Simulation summary

K2NiF4-type Ca2SiO4 (I4/mmm), +2% biaxial strain in the (110) plane | vdW-DF-cx | me* 0.64 m_e
MoNbS4 (P-3m1), +1.6% biaxial strain in the (0001) plane, other dimensions held | optB88-vdW | computed electronic band gap 0.00 eV
CoCuSn2 (P-6m2) | PBEsol | heat of formation -0.07 eV/atom
FeNi (R-3m), +0.5% uniaxial strain along [0001] | MACE-MPA-0 (machine-learned potential) | elastic strain energy 0.269 meV/atom | uniaxial tensile stress (negative in compression) 1.504 GPa
spinel cadmium indate (Fd-3m) | PBEsol | cell volume per atom 13.8 Å³/atom [experiment: volume 13.75 Å³/atom (diffraction)]
Al6Cu4CoRu (P2/m), at 3 GPa | PBEsol | longest Al–X distance (X = first-shell neighbor) 3.127 Å | change in cell volume -2.132 %
Ba3VRu2O9 (P63/mmc) | r2SCAN | magnetic moment 0.00 μB per atom
PbSiP2 (R3m), at 2 GPa | HSEsol | computed direct band gap 1.401 eV
Ru6Ta5Ti (P2/m), -3% biaxial strain in the (010) plane | r2SCAN | a-axis lattice constant 5.247 Å | b 4.498 Å | lattice constant c 7.713 Å | mass per unit volume 14.30 g/cc | average distance from each atom to its closest neighbor 2.575 Å | smallest first-neighbour distance of ruthenium 2.506 Å
NiCoFe2 (Pmmm) | LAK | electronic DOS in a window of about ±0.2 eV centered on the Fermi energy 0.785 states/eV per atom | mean magnitude of the group velocity on the Fermi surface 3.498 10⁵ m/s | degree of spin polarisation around EF -68.55 % | largest single-site spin moment (m_max) 2.897 μ_B
VAgOF4 (P21/c) | r2SCAN | largest single-site spin moment (m_max) 0.000 μ_B
InGaAsSb (R3m) | PET-MAD-S 1.6 (machine-learned potential) | heat of formation -0.32 eV/atom
FeCs2P2O7 (Cc) | r2SCAN | largest single-site spin moment (m_max) 3.650 μ_B
Sb2Se2Te, 2D sheet, +1.6% biaxial strain in its plane | LDA | direction-averaged hole mass mh (harmonic mean) 0.477 m_e | elastic strain energy 3.950 meV/atom | mean normal membrane stress (tension positive) 1.406 N/m
CaLiP (P-62m), +2% biaxial strain in the (0001) plane, other dimensions held | LDA | me* 0.35 m_e
zinc-blende SiGe (F-43m), +1% biaxial strain in the (001) plane, other dimensions held | r2SCAN | computed direct band gap 1.881 eV
Se (C2/m), at 1.5 GPa | r2SCAN | longest Se–X distance (X = first-shell neighbor) 3.092 Å | change in cell volume -2.599 %
Si2GeN4 (P21/m) | LDA | cell volume per atom 11.0 Å³/atom
carbon (Cmcm) | PBE | mass per unit volume 3.225 g/cc | average distance from each atom to its closest neighbor 1.529 Å | a-axis lattice constant 2.515 Å | b 7.051 Å | lattice constant c 8.368 Å | average distance from the C site to its 4 nearest neighbors 1.553 Å [experiment: C (fcc): density 3.515 g/cm³]
potassium lutetium sulfide (R-3m) | r2SCAN | minimum optical phonon frequency ω_min at the Γ point (imaginary modes negative) 100.6 1/cm | average high-frequency dielectric constant 4.530 | directionally averaged long-wavelength refractive index 2.128 | linear birefringence (e-ray index minus o-ray index) -0.257
NiCoSi2As2 (R3m) | PBE | electronic DOS in a window of about ±0.2 eV centered on the Fermi energy 0.456 states/eV per atom
GaB2N2P (Cm) | LDA (remark: doubtful: it includes the strain energy of another functional's geometry) | heat of formation -0.44 eV/atom
2H-WSSe (P63mc), +2% biaxial strain in the (0001) plane, other dimensions held | GFN1-xTB (tight binding) | me* 0.61 m_e
wurtzite cadmium sulfide (P63mc), +2.4% biaxial strain in the (11-20) plane | Stillinger-Weber (force field) | elastic strain energy 11.58 meV/atom | average in-plane stress (σxx + σyy)/2 (tensile > 0) 3.033 GPa
Fe3PtNi2 (C2/m), +3% biaxial strain in the (001) plane | WC | magnetic moment 1.64 μB per atom
HfTiZr2O8 (I-42m) | PBE | heat of formation -3.36 eV/atom
Hf2Zr2SnS10 (R-3m) | MACE-MPA-0 (machine-learned potential) | minimum optical phonon frequency ω_min at the Γ point (imaginary modes negative) 26.29 1/cm
RuTiSr3O7 (I4mm), on the lattice of Sr3HfRuO7 | PBE | average distance from each atom to its closest neighbor 2.171 Å | average distance from the Ti site to its 6 nearest neighbors 2.011 Å
Mo4S7Se (Pm), -1.5% biaxial strain in the (001) plane | PBE+D3(BJ) | a-axis lattice constant 5.397 Å | b 3.118 Å | lattice constant c 12.24 Å | mass per unit volume 5.542 g/cc | average distance from each atom to its closest neighbor 2.399 Å | smallest first-neighbour distance of selenium 2.512 Å
AlGaMo4C2 (P-6m2) | PBEsol | mass per unit volume 8.045 g/cc | average distance from each atom to its closest neighbor 2.265 Å | a-axis lattice constant 3.007 Å | lattice constant c 13.30 Å | average distance from the Mo site to its 3 nearest neighbors 2.102 Å
SnBi (Cmce), -2.25% uniaxial strain along [010] | PBE | cell volume per atom 30.1 Å³/atom
In2Li (P-3m1) | PBE (remark: doubtful: the k-mesh, or the interpolation on it, may be too coarse) | electronic DOS in a window of about ±0.2 eV centered on the Fermi energy 0.307 states/eV per atom | mean magnitude of the group velocity on the Fermi surface 9.325 10⁵ m/s